Calculated properties

PBEsol run on hexagonal Ni2FeCrP2 (P-62m, hexagonal) finished: net spin moment = 0.6 μ_B/atom
PBEsol run on monoclinic CuAg3Co2 (P2/m, monoclinic), +0.75% shear, axes [100] and [010] finished: net spin moment = 0.6 μ_B/atom
r2SCAN run on hexagonal TaCrTe4 (P-6m2, hexagonal) (remark: doubtful: the cells may be in different spin or electronic states, so their differences needn't come from the stated change) finished: net spin moment = 0.3 μ_B/atom
PBEsol run on orthorhombic Ti2ZrTaO8 (Cmm2, orthorhombic) finished: net spin moment = 0.1 μ_B/atom
PBE run on Ni3Fe (I4/mmm) finished: net spin moment = 1.1 μ_B/atom; vs experiment: Ni3Fe (Cu3Au type, Pm-3m): saturation moment per atom = 1.2 μB (0 K, ordered state)
r2SCAN run on hcp Co (P6_3/mmc, hexagonal) finished: net spin moment = 1.7 μ_B/atom; vs experiment: saturation moment per atom = 1.715 μB (single crystal, Magnetic balance from -183 degC up)
HSE03 run on ZrVS4 (P-6m2), +0.5% biaxial strain in the (0001) plane finished: net spin moment = 0.2 μ_B/atom
LDA run on monoclinic H2MnO2 (C2/m, monoclinic) finished: net spin moment = 0.0 μ_B/atom
PBEsol run on tetragonal Ta2RuFePb4O12 (I4/mmm, tetragonal), -3% strain along [100], no Poisson relaxation finished: net spin moment = 0.3 μ_B/atom
PBE run on SnVS4, nanosheet, uniaxially strained in-plane by -1%, normal to a shortest lattice vector finished: net spin moment = 0.1 μ_B/atom
r2SCAN run on tetragonal VNi2P2O9 (I4cm, tetragonal) finished: net spin moment = 0.2 μ_B/atom
SCAN run on cubic CoIn (Pm-3m, cubic) finished: net spin moment = 0.4 μ_B/atom
optB88-vdW run on trigonal VWSeTe3 (P3m1, trigonal) finished: net spin moment = 0.1 μ_B/atom
PBE run on orthorhombic NiNbGe (Pnma, orthorhombic) finished: net spin moment = 0.0 μ_B/atom
PBE run on hexagonal V3Hf2Ge (P6_3/mmc, hexagonal) finished: net spin moment = 0.0 μ_B/atom
PBEsol run on orthorhombic NiCo11Mo2Ta2 (Amm2, orthorhombic), under biaxial strain of -1.5% in the (001) plane finished: net spin moment = 0.1 μ_B/atom
HSE03 run on rhombohedral FeBiO3 (remark: not the ground state) finished: net spin moment = 1.0 μ_B/atom; vs experiment: FeBiO3 (perovskite): saturation moment per atom = 0.01 μB (in a saturating field, 5 K, weak ferromagnetism of canted antiferromagnet, epitaxial film, SQUID magnetometry)
r2SCAN+rVV10 run on ScBiFe2O6 (R3) finished: net spin moment = 0.7 μ_B/atom
PBEsol run on hexagonal Al2Co3Hf (P6/mmm, hexagonal) finished: net spin moment = 0.1 μ_B/atom
LDA run on hexagonal ReMoTe4 (P-6m2, hexagonal) finished: net spin moment = 0.0 μ_B/atom
PBEsol run on rhombohedral FeLa2NaO6 (R-3, rhombohedral), under biaxial strain of +1% in the (11-20) plane finished: net spin moment = 0.3 μ_B/atom
PBEsol run on orthorhombic MnW (Cmm2, orthorhombic) finished: net spin moment = 0.6 μ_B/atom
r2SCAN run on orthorhombic Co2ScRbF10 (Pmma, orthorhombic) finished: net spin moment = 0.0 μ_B/atom
PBEsol run on tetragonal NiCoFe2 (P4/mmm, tetragonal), under biaxial strain of -0.5% in the (100) plane finished: net spin moment = 1.9 μ_B/atom
r2SCAN run on K2Mn3O4 (C2/c) finished: net spin moment = 0.0 μ_B/atom
PBE+U run on monoclinic Zr2FeAgF11 (C2/m, monoclinic) finished: net spin moment = 0.3 μ_B/atom
PBE run on cubic Ni2CoMn (F-43m, cubic), fixed PdCoNi2 cell finished: net spin moment = 1.6 μ_B/atom
PBE+U run on Mn7NiCr4O16 (C222) finished: net spin moment = 0.1 μ_B/atom
PBE run on LaBiCr2O6 (R3), at 5 GPa finished: net spin moment = 0.0 μ_B/atom
PBEsol run on tetragonal CrNb2Hf2N5 (I4/mmm, tetragonal), under biaxial strain of +1.2% in the (001) plane finished: net spin moment = 0.2 μ_B/atom
PBE run on GdCo5 (P6/mmm), -4.5% uniaxial strain along [0001], other dimensions held finished: net spin moment = 2.3 μ_B/atom; vs experiment: unstrained GdCo5 (P6/mmm): saturation moment per atom = 0.2283 μB (low-temperature experimental moment)
PBEsol run on monoclinic NiNaO2, under biaxial strain of -1.2% in the (001) plane finished: net spin moment = 0.2 μ_B/atom